Simulation summary

[MACE-MPA-0 (machine-learned potential)] RuHfSr2O6 (I4/m, no. 87), biaxially strained by -2% in the (100) plane: mean atomic volume = 13 Å³/atom
[r2SCAN] Nb2ZrTi3N6 (P3m1, no. 156), P = 4 GPa: mean atomic volume = 10 Å³/atom
[PBEsol] SnSiO4 (Pc): mean atomic volume = 17 Å³/atom
[MACE-MPA-0 (machine-learned potential)] NiPtCo6Fe6 (P4mm, no. 99), -1.5% [100] uniaxial strain: mean atomic volume = 12 Å³/atom
[PET-OMAD-S (machine-learned potential)] Ni4YB (P6/mmm, no. 191): mean atomic volume = 12 Å³/atom
[MACE-MPA-0 (machine-learned potential)] ZrO2 (P42/nmc), -1.2% biaxial strain in the (110) plane: mean atomic volume = 12 Å³/atom [measured: unstrained ZrO2 (P42/nmc): volume 11.13 Å³/atom (diffraction)]
[PBE] Ni3IrSi4 (Pm, no. 6): mean atomic volume = 13 Å³/atom
[rev-vdW-DF2] MoNbSe3Te (P3m1, no. 156), biaxially strained by +2% in the (0001) plane: mean atomic volume = 23 Å³/atom
[PBE+D3(BJ)] Sn3S4Se2 (Cm, no. 8), biaxially strained by -1.5% in the (001) plane: mean atomic volume = 23 Å³/atom
[PET-OMAD-S (machine-learned potential)] In4Te2SeS (Fmm2, no. 42), P = 1 GPa: mean atomic volume = 27 Å³/atom
[PET-OMat-S+D3(BJ) (machine-learned potential)] GeSi5N8 (Pm): mean atomic volume = 11 Å³/atom
[PBEsol] SnIn3Ag3Sb (Pmm2, no. 25), +1.2% [010] uniaxial strain: mean atomic volume = 23 Å³/atom
[Tersoff (force field)] Ge5Si3 (P3m1): mean atomic volume = 22 Å³/atom
[PBE] PbMo6Se4S4 (P-1, no. 2): mean atomic volume = 21 Å³/atom
[PBE] Ti2ZrBa3O9 (Amm2, no. 38), biaxially strained by +2% in the (100) plane: mean atomic volume = 15 Å³/atom
[GFN1-xTB (tight binding)] Si6CGe5 (P3m1, no. 156): mean atomic volume = 21 Å³/atom
[r2SCAN] TlAu2Y (Fm-3m, no. 225), P = 0.5 GPa: mean atomic volume = 22 Å³/atom
[PBEsol] bcc V: mean atomic volume = 13 Å³/atom [measured: volume 13.83 Å³/atom (298 K, diffraction)]
[SevenNet-0 (machine-learned potential)] β-quartz SiO2, biaxially strained by +2.4% in the (10-10) plane: mean atomic volume = 14 Å³/atom [measured: unstrained SiO2 (P6222): volume 13.23 Å³/atom (diffraction)]
[PBEsol] IrW3Ti4Si8 (Pm, no. 6), +3% [010] uniaxial strain: mean atomic volume = 14 Å³/atom
[PBE] Au3In2 (P-3m1), -1% biaxial strain in the (0001) plane: mean atomic volume = 22 Å³/atom
[PET-MAD-S 1.6+D3(BJ) (machine-learned potential)] WZnBa2O6 (Fm-3m, no. 225), +2.4% [110] uniaxial strain: mean atomic volume = 13 Å³/atom [measured: unstrained WZnBa2O6 (Fm-3m): volume 13.37 Å³/atom (diffraction)]
[PET-MAD-S 1.6 (machine-learned potential)] PbSnHfTiO6 (F-43m), at 3 GPa: mean atomic volume = 13 Å³/atom
[PBEsol] AlPdHf (F-43m, no. 216): mean atomic volume = 19 Å³/atom